DFT results

According to DFT (PBEsol), TaIr2 (Cmmm) has an average volume per atom of 15.1 Å³ per atom. At the rSCAN level, CoN (F4̄3m) shows an average volume per atom of 9.4 Å³ per atom. At the DFT (PBEsol) level, Cu₂KRbC₄ (P4̄m2) ((1+1) SL) shows an average volume per atom of 23.1 Å³ per atom. According to hybrid DFT (HSE06), RhV (Cmmm) has an average volume per atom of 13.2 Å³ per atom. Experiment gives RhV (P4/mmm) a volume of 13.58 Å³/atom (diffraction). At the MACE-MPA-0 (machine-learned potential) level, Sn₂Rh (Cmce) shows an average volume per atom of 20.7 Å³ per atom. When Sn2Rh (I4/mcm) is measured, the volume is 19.25 Å³/atom (diffraction). According to PET-OMAD-S (machine-learned potential), GaTa₃ (Cmcm) has an average volume per atom of 16.9 Å³ per atom. According to DFT (PBEsol), CuIrTi₂Zr₂ (Pmm2) ((2+2) SL) has an average volume per atom of 16.9 Å³ per atom. According to hybrid DFT (HSE06), ScAgS₂ (I4̄2d) has an average volume per atom of 24.5 Å³ per atom. According to PET-OMat-S (machine-learned potential), Heusler Co₂TiSi has an average volume per atom of 11.9 Å³ per atom. According to DFT (PBEsol), BiLuYO₂ (Cmmm) ((1+1) SL) has an average volume per atom of 19.1 Å³ per atom. At the DFT (PBEsol) level, Ga₂Al₂CoFe₂ (Cmm2) ((2+2) SL) shows an average volume per atom of 12.9 Å³ per atom. At the DFT (r2SCAN) level, Ca2Pt2Cd (Immm) shows an average volume per atom of 22.3 Å³ per atom. According to DFT (PBEsol), Ga₂TeSSe (Cc) has an average volume per atom of 28.3 Å³ per atom. According to DFT (r2SCAN), InAlSe₂ (Pmmn) ((2+2) SL) has an average volume per atom of 24.8 Å³ per atom. At the hybrid DFT (HSE06) level, FeMoV₆ (Pm3̄) shows an average volume per atom of 12.9 Å³ per atom. At the hybrid DFT (HSE06) level, ZnAuCa (Pnma) shows an average volume per atom of 21.8 Å³ per atom.